At the MACE-MPA-0 (machine-learned potential) level, YCoNi4 (Cmmm) shows a polycrystalline transverse sound velocity of 3.007 km s⁻¹ and a θ$_D$ from the mean sound velocity of 417.2 K.

According to MACE-MPA-0 (machine-learned potential), LuSc2TaO7 (C2221) has a polycrystalline transverse sound velocity of 3.568 km s⁻¹ and a θ$_D$ from the mean sound velocity of 515.8 K.

According to SevenNet-l3i5 (machine-learned potential), AlIn3N4 (P-43m) has a polycrystalline transverse sound velocity of 3.130 km s⁻¹ and a θ$_D$ from the mean sound velocity of 427.2 K.

At the PET-OMat-S (machine-learned potential) level, rhombohedral Rb$_4$MoSeS$_3$ (R3m) shows a polycrystalline transverse sound velocity of 1.462 km s⁻¹ and a θ$_D$ from the mean sound velocity of 147.7 K.

At the GFN1-xTB (tight binding) level, Ga4Al2P3SbAs2 (Cm) shows a polycrystalline transverse sound velocity of 2.775 km s⁻¹ and a θ$_D$ from the mean sound velocity of 322.8 K.

At the PET-OMat-S (machine-learned potential) level, orthorhombic La$_2$Zn$_6$SnGe$_2$ (Amm2) shows a polycrystalline transverse sound velocity of 2.275 km s⁻¹ and a θ$_D$ from the mean sound velocity of 274.9 K.

According to MACE-MPA-0 (machine-learned potential), monoclinic ordered Ge$_{1.5}$Sn$_{1.5}$N$_4$ (Pm) has a polycrystalline transverse sound velocity of 2.824 km s⁻¹ and a θ$_D$ from the mean sound velocity of 385.5 K.

According to MACE-MPA-0 (machine-learned potential), cubic ordered Zn$_{0.5}$Cd$_{0.5}$In$_2$O$_4$ (F$\bar{4}$3m) has a polycrystalline transverse sound velocity of 2.747 km s⁻¹ and a θ$_D$ from the mean sound velocity of 381.9 K.

According to PET-MAD-S 1.6 (machine-learned potential), trigonal HfZr$_2$W$_3$N$_6$ (P3) has a polycrystalline transverse sound velocity of 3.633 km s⁻¹ and a θ$_D$ from the mean sound velocity of 530.3 K.

At the SevenNet-l3i5 (machine-learned potential) level, monoclinic ordered Sn$_{0.25}$Si$_{0.5}$Ge$_{0.25}$O$_2$ (C2) shows a polycrystalline transverse sound velocity of 2.640 km s⁻¹ and a θ$_D$ from the mean sound velocity of 335.9 K.

At the GGA-PBE level, cubic Ti$_4$Ni$_3$PtSi$_4$ (P$\bar{4}$3m) shows a polycrystalline transverse sound velocity of 3.697 km s⁻¹ and a θ$_D$ from the mean sound velocity of 495.4 K.

At the PET-OMat-S (machine-learned potential) level, monoclinic ordered Cs$_2$Sb$_{1.5}$As$_{0.5}$P (Cm) shows a polycrystalline transverse sound velocity of 1.105 km s⁻¹ and a θ$_D$ from the mean sound velocity of 102.5 K.

At the PET-MAD-S 1.6 (machine-learned potential) level, Y4CaCdSe8 (F-43m) shows a polycrystalline transverse sound velocity of 1.780 km s⁻¹ and a θ$_D$ from the mean sound velocity of 192.8 K.

According to MACE-MPA-0+D3(BJ) (machine-learned potential), monoclinic Zn$_4$CdHgS$_6$ (Pm) has a polycrystalline transverse sound velocity of 2.156 km s⁻¹ and a θ$_D$ from the mean sound velocity of 260.1 K.

According to PET-MAD-S 1.6 (machine-learned potential), hexagonal MgSc$_7$ (P$\bar{6}$m2) has a polycrystalline transverse sound velocity of 3.216 km s⁻¹ and a θ$_D$ from the mean sound velocity of 363.9 K.

At the GGA-PBEsol level, ZrGeO4 (Cmmm) shows a polycrystalline transverse sound velocity of 4.348 km s⁻¹ and a θ$_D$ from the mean sound velocity of 646.6 K.

According to MACE-MPA-0 (machine-learned potential), orthorhombic ordered AlP$_{0.25}$As$_{0.5}$Sb$_{0.25}$ (Pmm2) has a polycrystalline transverse sound velocity of 3.090 km s⁻¹ and a θ$_D$ from the mean sound velocity of 356.6 K.

According to SevenNet-l3i5+D3(BJ) (machine-learned potential), monoclinic Hg$_3$BiSbS$_2$Cl$_8$ (Cm) has a polycrystalline transverse sound velocity of 1.330 km s⁻¹ and a θ$_D$ from the mean sound velocity of 149.2 K.

According to PET-OMAD-S (machine-learned potential), monoclinic ordered CdAs$_{1.5}$P$_{0.5}$ (C2) has a polycrystalline transverse sound velocity of 1.939 km s⁻¹ and a θ$_D$ from the mean sound velocity of 223.4 K.

At the SevenNet-l3i5 (machine-learned potential) level, tetragonal ordered Ba$_{0.75}$Sr$_{0.25}$FCl (I4mm) shows a polycrystalline transverse sound velocity of 1.934 km s⁻¹ and a θ$_D$ from the mean sound velocity of 225.4 K.

At the GFN1-xTB (tight binding) level, tetragonal ordered In$_{0.2}$Ga$_{0.8}$As$_{0.8}$P$_{0.2}$ (I$\bar{4}$) shows a polycrystalline transverse sound velocity of 2.402 km s⁻¹ and a θ$_D$ from the mean sound velocity of 277.3 K.

At the SevenNet-0 (machine-learned potential) level, rhombohedral CaCdSn$_2$O$_6$ (R3) shows a polycrystalline transverse sound velocity of 2.816 km s⁻¹ and a θ$_D$ from the mean sound velocity of 392.9 K.

At the GGA-PBE level, Ga4SbAs3 (P-43m) shows a polycrystalline transverse sound velocity of 2.616 km s⁻¹ and a θ$_D$ from the mean sound velocity of 294.2 K.

According to GGA-PBEsol, orthorhombic RuAsP (Pmn2$_1$) has a polycrystalline transverse sound velocity of 4.159 km s⁻¹ and a θ$_D$ from the mean sound velocity of 550.2 K.

According to PET-MAD-S 1.6 (machine-learned potential), Al2Ga2PBi2Sb (C2) has a polycrystalline transverse sound velocity of 2.317 km s⁻¹ and a θ$_D$ from the mean sound velocity of 252.2 K.

At the PET-OMat-S (machine-learned potential) level, tetragonal Hf$_8$AlGe$_3$ (P422) shows a polycrystalline transverse sound velocity of 2.634 km s⁻¹ and a θ$_D$ from the mean sound velocity of 322.2 K.

According to MACE-MPA-0 (machine-learned potential), orthorhombic ordered Mg$_{0.5}$CdZn$_{0.5}$SO (Amm2) has a polycrystalline transverse sound velocity of 2.164 km s⁻¹ and a θ$_D$ from the mean sound velocity of 269.0 K.

At the PET-OMat-S (machine-learned potential) level, monoclinic Ir$_4$Pt$_2$NiPdSi$_8$ (Cm) shows a polycrystalline transverse sound velocity of 2.716 km s⁻¹ and a θ$_D$ from the mean sound velocity of 370.7 K.

At the PET-OMat-S (machine-learned potential) level, GeHfSn2Si2N8 (Pm) shows a polycrystalline transverse sound velocity of 2.990 km s⁻¹ and a θ$_D$ from the mean sound velocity of 415.6 K.

At the GFN1-xTB (tight binding) level, InGa2Al2As2P3 (Cm) shows a polycrystalline transverse sound velocity of 2.853 km s⁻¹ and a θ$_D$ from the mean sound velocity of 334.7 K.

At the GGA-PBEsol level, MgTiO3 (C2/m) shows a polycrystalline transverse sound velocity of 4.220 km s⁻¹ and a θ$_D$ from the mean sound velocity of 643.7 K. In the lab, MgTiO3 (R-3) shows a Debye temperature of 687 K (from elastic constants, from the density and sound velocities measured by Liebermann). In the lab, MgTiO3 (ilmenite structure, R-3) shows a transverse speed of sound of 4.49 km/s (polycrystal).

According to SevenNet-0 (machine-learned potential), cubic ordered Zn$_{0.5}$Cd$_{0.5}$Al$_2$O$_4$ (F$\bar{4}$3m) has a polycrystalline transverse sound velocity of 3.765 km s⁻¹ and a θ$_D$ from the mean sound velocity of 577.6 K.